Calculated properties

- hexagonal LaMnH9 in P-6m2, hexagonal: PBEsol largest atomic moment 0.44 μB, magnetisation 0.13 T, size of the spin polarisation at Fermi level 34 %, lead of parallel spins over the best other order 35 meV per magnetic atom
- orthorhombic CaBr2 (calcium dibromide) in Pbcn, orthorhombic: r2SCAN+rVV10 calculated band gap 5.19 eV
- tetragonal AgCdPS4 in I-4, tetragonal: r2SCAN+rVV10 hole mass in the heaviest direction 1.151 mₑ, holes' distance to the next band at their edge 0.31 eV
- Ti2Ga6SiC in R-3m: PBEsol volume 15.6 Å³/atom
- thorium brannerite (ThTi2O6): r2SCAN+rVV10 highest vibration at Γ, without the longitudinal shift 769 cm⁻¹, strongest Raman line between 120 and 400 cm⁻¹ 121 cm⁻¹, scattering efficiency of the strongest Raman line between 120 and 400 cm⁻¹ 976.3 10⁻⁹ per cm and steradian, scattering efficiency of all the Raman lines between 120 and 400 cm⁻¹, longitudinal ones aside 2253.2 10⁻⁹ per cm and steradian, share of the strongest Raman line between 120 and 400 cm⁻¹ in the spectrum's area 28 % [lab value: highest zone-centre phonon 765 cm⁻¹ (brannerite (monoclinic), ceramic, Raman spectroscopy)]
- monoclinic Na2PdCl4 (disodium tetrachloropalladate) in C2/m, monoclinic: DD-r2SCANH with spin-orbit coupling calculated band gap 4.43 eV
- 3R-tantalum disulphide: r2SCAN+rVV10 spin polarisation of the current, negative for the minority spin 17 %, root-mean-square Fermi velocity 2.54 10⁵ m/s, lowest plasma frequency of any direction 0.51 eV, resistivity times mean free path 26.9 10⁻¹⁶ Ω m², resistivity times mean free path, along the best axis 18.3 10⁻¹⁶ Ω m², resistivity times mean free path, along the worst axis 408.3 10⁻¹⁶ Ω m²
- cubic LiNi2Si in Fm-3m, cubic: PBEsol phonon-limited resistivity at 300 K along the best direction 6.03 μΩ cm, ratio of the highest to the lowest resistivity by direction 1.00, phonon-limited resistivity at 77 K by Ziman's formula 0.78 μΩ cm, rise of the phonon-limited resistivity with temperature at 300 K 0.385 % per K, Drude lifetime of the electrons at 300 K 16.7 fs, plasma energy in PBEsol 6.96 eV
- triclinic NaAgAs2S4 in P1, triclinic: r2SCAN static dielectric constant 26.9
- orthorhombic LiMg2In3 in Pmma, orthorhombic, wavelength: 250, thickness: 10: PBEsol, for the best-conducting or the mean polarisation energy of the lowest plasmon for the best-conducting or the mean polarisation 11.24 eV
- LiTi3N4 in Cmmm: PBEsol, fully quasi-harmonic mean linear thermal expansion at 300 K in the full quasi-harmonic approximation by PBEsol 10.0 10⁻⁶/K
- titanite-type CaTiGeO5 in P21/c, monoclinic: r2SCAN with independent particles and HSE06's gap, at long wavelengths long-wave birefringence by independent particles 0.138, long-wave refractive index by independent particles 1.97